Simulation summary

crystal  symmetry  case  functional  theoretical smallest valence-to-conduction band gap at the same k-point [eV]  expt.
BN  Fm-3m, No. 225  -  DFT-r2SCAN  6.473  BN (hexagonal (layered), P63/mmc): smallest direct gap 6.42 eV (film, 300 K, photocurrent excitation spectroscopy)
InAlAs2  P-4m2  on the lattice of InAlP2  rSCAN  1.878  -
TiSiO4  F-43m, No. 216  at the lattice parameters of GeSiO4  AM05  4.735  -
KNbO3  Amm2, No. 38  -  PBE0  4.906  -